Simulation summary

Crystal; Space group; Case; Functional; Remark; Result; expt.
TaRh2Al; P4/mmm, tetragonal; constrained to the WRh2Al lattice; PBEsol+DMFT; -; "largest lasting moment of a d shell in the paramagnet 0.007 μB; largest instantaneous moment of a d shell 1.180 μB; mass enhancement of the quasiparticles 1.038"; -
MgAlB4; P6/mmm, hexagonal; -; MACE-MPA-0 (machine-learned potential); -; formation energy -0.17 eV per atom; -
GeSi3; P2/m; -1.5% biaxial strain in the (010) plane, other dimensions held; PET-OMat-S (machine-learned potential); without LO-TO splitting; highest zone-center phonon frequency 506 cm⁻¹; Si0.75Ge0.25 (diamond-type random alloy, Fd-3m): highest zone-centre phonon 502 cm⁻¹ (film, 300 K, Raman scattering)
ScCuSn; P6_3mc, hexagonal; constrained to the ScPtSn lattice; WC; -; density of states within about 0.2 eV of the Fermi level 0.212 states/eV per atom; -
CdAgRhH6; F-43m; -; r²SCAN; -; formation energy 0.04 eV per atom; -
CsRb2At3; P-3m1, trigonal; +0.5% biaxial strain parallel to (0001); DSH; -; calculated band gap 5.47 eV; -
K2Ti2F4BrCl3; I4mm, tetragonal; -; r²SCAN; -; "density 2.802 g/cm³; mean distance to the nearest neighbour 2.340 Å; lattice constant a 5.543 Å; lattice constant c 16.83 Å; mean distance from Cl to its nearest neighbour 2.441 Å; mean distance from Br to its nearest neighbour 2.583 Å"; -
L12 FePt3; Pm-3m, cubic; under uniaxial strain of -1.5% in the [110] direction; HSE06; not the ground state; net magnetic moment 1.33 μB per atom; unstrained FePt3 (disordered fcc, Fm-3m): saturation moment per atom 1 μB (disordered by cold working, low temperature)
PbGe9Si2; P3m1; -; PET-MAD-S 1.6 (machine-learned potential); -; "elastic constant C44 28.83 GPa; Poisson's ratio (Hill average) 0.259; longitudinal speed of sound in a polycrystal 4.482 km/s; transverse speed of sound in a polycrystal 2.556 km/s; elastic Debye temperature 293.9 K"; -
YScSi; I4/mmm, tetragonal; -; r²SCAN; -; formation energy -0.75 eV per atom; -
RbLaSnBr6; P312, trigonal; -1% biaxial strain parallel to (11-20); r²SCAN; -; "mean electronic relative permittivity 3.214; long-wavelength refractive index (mean over directions) 1.793"; -
BaV2F6; P-31m; -; M06-SX; not the ground state; volume 16.4 Å³ per atom; -